Formula & Symmetry & Case & Method & Remark & Result & experiment \\
\hline
ZrO2 & Pca21 & +0.5% biaxial strain in the (001) plane & PET-OMAD-S (machine-learned potential) & - & volume 11.3 Å³/atom & unstrained ZrO2 (Pca21): volume 11.28 Å³/atom (diffraction) \\
ordered Cd₀.₅Zn₀.₅Te & P4̄m2, #115 & - & GGA-PBE & without LO-TO splitting & highest zone-center phonon frequency 160 cm-1 & - \\
copper germanium telluride (Cu₂GeTe₃) & Imm2, #44 & biaxially strained by -2% in the (100) plane & GGA-PBEsol & - & longest distance from Ge to its first shell of neighbours 2.689 Å; strain normal to the (100) plane 2.018 % & - \\
Cs2PtI6 & Fm-3m & +2.4% biaxial strain in the (001) plane & HSE06@PBE & - & computed smallest direct gap 1.311 eV & unstrained Cs2PtI6 (Fm-3m): optical gap 1.3 eV (powder, UV-vis-NIR with integrating sphere) \\
Li₂InCd & Fm3̄m, #225 & P = 2 GPa & DFT-LDA & - & volume 16.2 Å³/atom & - \\
V₂SO₆ & P4₂/mnm, #136 & - & PBE+U & - & largest spin moment on one atom 1.100 μB & - \\
ordered Ge₀.₄Si₀.₆C & R3m, #160 & - & GGA-PBE & - & computed band gap 1.51 eV & - \\
ordered Al₀.₂₅Ga₀.₇₅P & P4̄3m, #215 & biaxially strained by +1.2% in the (001) plane & GFN1-xTB (tight binding) & - & energy relative to the unstrained cell 2.025 meV/atom; mean in-plane stress, positive in tension 1.210 GPa & - \\
ordered Ge₁.₅Si₁.₅N₄ & Cc, #9 & ε_biax = -1.5% in the (100) plane, all other strains zero & GGA-PBEsol & - & mean distance to the nearest neighbour 1.754 Å; shortest distance from N to its first shell of neighbours 1.720 Å; longest distance from N to its first shell of neighbours 1.845 Å & - \\
NbWCN & Pmm2, #25 & - & GGA-PBEsol & - & volume 10.5 Å³/atom & - \\
ordered In₀.₅Al₀.₅Sb & Cm, #8 & uniaxial strain ∥ [010]: +2% & GGA-PBEsol & - & longest distance from Sb to its first shell of neighbours 3.073 Å; mean transverse strain -0.869 % & - \\
V2TaMoS8 & P-6m2 & +0.75% biaxial strain in the (0001) plane & PBE+D3(BJ) & - & lattice constant a 3.214 Å; lattice constant c 23.61 Å; density 4.996 g/cm³; mean distance to the nearest neighbour 2.399 Å; shortest distance from S to its first shell of neighbours 2.367 Å; longest distance from S to its first shell of neighbours 2.450 Å & - \\
ordered Cs₀.₅K₁.₅Se₃ & Cm, #8 & - & PBE+SOC & - & computed band gap 0.75 eV & - \\
L12 Fe3Al & Pm-3m & - & GGA-PBEsol & - & density 6.930 g/cm³; mean distance to the nearest neighbour 2.545 Å; lattice constant a 3.599 Å; mean distance from the Fe site to its 12 nearest neighbours 2.545 Å & Fe3Al (Fm-3m): density 6.72 g/cm³ \\
ordered Ta₀.₄Nb₀.₆N & R3̄m, #166 & - & GGA-PBE & - & volume 10.8 Å³/atom & - \\
TlIn₃SbBi₃ & Amm2, #38 & biaxially strained by -1.5% in the (001) plane & r²SCAN & - & energy relative to the unstrained cell 2.281 meV/atom; mean in-plane stress, positive in tension -0.688 GPa & - \\
Co2CuAl2 & R3m & - & GGA-PBEsol & - & density 6.295 g/cm³; mean distance to the nearest neighbour 2.468 Å; lattice constant a 2.648 Å; lattice constant c 30.66 Å; mean distance from the Co site to its 12 nearest neighbours 2.548 Å & - \\
ε-gallium telluride & P6̄m2, #187 & - & PBE+D3(BJ) & - & volume 29.8 Å³/atom & GaTe (C2/m): volume 29.94 Å³/atom (diffraction) \\
In₃As₂Sb & P1, #1 & - & PBEsol+D3 & - & computed band gap 0.00 eV & - \\
IrCo₂NiGe₂ & P4̄m2, #115 & - & SevenNet-l3i5 (machine-learned potential) & - & shear modulus (Hill average) 28.70 GPa; Young's modulus (Hill average) 81.57 GPa; elastic constant C11 193.8 GPa; elastic constant C12 154.5 GPa; elastic constant C13 141.5 GPa; elastic constant C33 311.2 GPa & - \\
LaAgAl₃ & I4mm, #107 & at the lattice parameters of LaCuAl₃ & GGA-PBE & without LO-TO splitting & highest zone-center phonon frequency 363 cm-1 & - \\
rock-salt indium nitride & Fm3̄m, #225 & ε_biax = +1.5% in the (001) plane, all other strains zero & GGA-PBE & - & energy relative to the unstrained cell 5.930 meV/atom; mean in-plane stress, positive in tension 4.892 GPa & - \\
4H-SiC & P63mc & -2.4% biaxial strain in the (0001) plane & Tersoff (force field) & - & energy relative to the unstrained cell 23.24 meV/atom; mean in-plane stress, positive in tension -15.59 GPa & - \\
hafnium diselenide (HfSe₂) & - & ultrathin sheet & GGA-PBE & - & lattice constant a 3.773 Å; mean distance to the nearest neighbour 2.689 Å; height between the outermost atoms 3.151 Å & - \\
rhenium (Re) & P6₃/mmc, #194 & uniaxial strain ∥ [0001]: +3%, transverse dimensions constant & EAM (force field) & - & lowest optical phonon at the zone centre (negative if imaginary) 85.25 cm⁻¹ & - \\
cubic CsGeBr3 & Pm-3m & - & r²SCAN & - & volume 33.8 Å³/atom & - \\
Ti₂CS MAX phase & - & P = 8 GPa & GGA-PBE & - & lattice constant a 3.158 Å; lattice constant c 11.12 Å; density 4.832 g/cm³; mean distance to the nearest neighbour 2.220 Å; shortest distance from S to its first shell of neighbours 2.472 Å; longest distance from S to its first shell of neighbours 2.472 Å & Ti2CS (P63/mmc) at ambient pressure: density 4.62 g/cm³ (theoretical density from lattice parameters); Ti2CS (hexagonal, P63/mmc) at ambient pressure: a = 3.21, c = 11.2 Å \\
Pb₃Sn₂ZnTe₆ & P4mm, #99 & - & r²SCAN & - & volume 32.5 Å³/atom & - \\
Hf₃Zr₄N₇ & C2/m, #12 & biaxially strained by +1% in the (100) plane & GGA-PBE & - & volume 12.1 Å³/atom & - \\
ordered Cd₀.₅Hg₀.₅Br₂ & - & ultrathin sheet, uniaxial ΔL/L0 = +3.2% along the in-plane direction orthogonal to a shortest lattice vector & CHGNet 0.3.0 (machine-learned potential) & doubtful: it relaxed to a cell whose proportions differ from the given one's by over 8% & energy relative to the unstrained cell 0.699 meV/atom; uniaxial stress, positive in tension 0.128 N/m & - \\
CaGeSn₂O₆ & P4/mmm, #123 & - & MS2 & - & volume 12.9 Å³/atom & - \\
PbSiGe₂ & P4̄m2, #115 & at the lattice parameters of SnSiGe₂ & GGA-PBE & - & shear modulus (Hill average) 30.81 GPa; Young's modulus (Hill average) 79.44 GPa; elastic constant C11 107.8 GPa; elastic constant C12 35.10 GPa; elastic constant C13 47.18 GPa; elastic constant C33 90.61 GPa & - \\